Computed values

| Compound | Space group | Method | Mean atomic volume [Å³/atom] | measured |
|---|---|---|---|---|
| UTeSe | P4/nmm | GGA-PBE | 26.2 | - |
| As2O5 | I213 | r²SCAN+U | 21.5 | As2O5 (P212121): volume = 12.07 Å³/atom (diffraction) |
| SrRh2Cu3 | P6/mmm, No. 191 | r²SCAN | 16.2 | - |
| NaSr2Cd | Fm-3m | r²SCAN | 37.5 | - |
| TiNiSi | P63mc, No. 186 | r²SCAN | 13.8 | TiNiSi (Pnma): volume = 13.19 Å³/atom (diffraction) |
| SrSi2O2N2 | P21, No. 4 | GGA-PBE | 13.4 | - |
| W2Ru5B3 | Cmc21 | r²SCAN | 11.7 | - |
| InAsF6 | R-3 | r²SCAN | 15.1 | - |
| NaF2(BF4) | P-1 | r²SCAN | 13.4 | - |
| CrTaV2O6 | R3, No. 146 | HSE | 10.6 | - |
| KB2PO6 | Cc, No. 9 | r²SCAN | 11.2 | - |
| Rb2MgGeTe4 | I-42m, No. 121 | r²SCAN+rVV10 | 34.6 | - |
| TlPdF3 | Pm-3m, No. 221 | r²SCAN | 15.9 | - |
| AgLaO3 | Pbcm, No. 57 | GGA-PBE | 15.3 | - |
| Hg3(AsO4)I | Pc, No. 7 | HSE06+D3 | 17.3 | - |
| MnO | R-3m, No. 166 | r²SCAN+U | 11.0 | MnO (Fm-3m): volume = 10.98 Å³/atom (diffraction) |
| AgNiF6 | P-1 | r²SCAN+U | 12.0 | - |
| Ni9Sn | P4/mmm, No. 123 | r²SCAN | 11.3 | - |
| PtCrO4 | P2/m | r²SCAN | 10.1 | - |
| LaMoO4Cl | Pc, No. 7 | r²SCAN | 16.1 | - |
| Rb2MnCl6 | Fm-3m, No. 225 | r²SCAN | 27.0 | volume = 26.45 Å³/atom (diffraction) |
| K2MnI6 | P21/c, No. 14 | GGA-PBE | 40.7 | - |
| Cu2ZnO4 | Imma, No. 74 | r²SCAN | 10.2 | - |
| U3HfSb5 | P63/mcm, No. 193 | r²SCAN | 26.4 | - |